ordered GeS₀.₅Se₀.₅ in No. 26 | optB88-vdW | volume per atom 24 Å^3/atom
2H-ZnSe, +3% biaxial strain in the (0001) plane | PBE | volume per atom 25 Å^3/atom; vs observed: unstrained ZnSe (P63mc): volume 22.39 Å³/atom (diffraction)
Ni₃Cd₃AlAs in No. 25, at 7.5 GPa | PBE | density of states within about 0.2 eV of the Fermi energy 0.348 states/eV per atom
ordered Ga₀.₇₅Al₀.₂₅N in No. 156, +2.4% biaxial strain in the (10-10) plane | PBEsol | energy difference ΔE with respect to the unstrained lattice 15.04 meV/atom | mean in-plane stress σ_∥ (positive = tensile) 8.891 GPa
Ca₂GaPb in No. 38 | PET-OMAD-S (machine-learned potential) | B_0 36 GPa
WSeTe in P3m1 | LDA (VWN) (remark: doubtful) | density of states within about 0.2 eV of the Fermi energy 0.292 states/eV per atom
α-NaAlO₂, +1% uniaxial strain along [1-100], other dimensions held | PET-OMat-S (machine-learned potential) | energy difference ΔE with respect to the unstrained lattice 0.878 meV/atom | σ (uniaxial, tension positive) 2.915 GPa
PdP2 in C2/c, +1.5% biaxial strain in the (001) plane, other dimensions held | PBEsol (remark: doubtful) | calculated E_g (direct) 0.731 eV
Pb2Zn2S3Se in P3m1 | PBEsol | harmonic mean of the directional hole effective masses 0.514 mₑ
Ba₂SnVO₆ in No. 123 | PBE | magnetic moment 0.1 μB/atom
Pt₂Si₃C₃Sn₂ in No. 160 | PET-OMat-S (machine-learned potential) (remark: doubtful: it includes the strain energy of another functional's geometry) | E_form 0.1 eV atom⁻¹
MgCu2-type SrAl₂ in No. 227 | PBEsol | B_0 52 GPa
InGaCdO₄ in No. 160, on the lattice of InGaZnO4 | revPBE | calculated E_g (direct) 1.234 eV
PdBi₂MnO₆ in No. 15 | r²SCAN | largest local magnetic moment (spin contribution) 4.200 μ_B
ordered InAs₀.₅Sb₀.₅ in No. 99, started as Pmm2 | TPSS (remark: doubtful) | density of states within about 0.4 eV of the Fermi energy 0.369 states/eV per atom
WCoAl10 in R-3 | PBE (remark: doubtful) | density of states within about 0.4 eV of the Fermi energy 0.470 states/eV per atom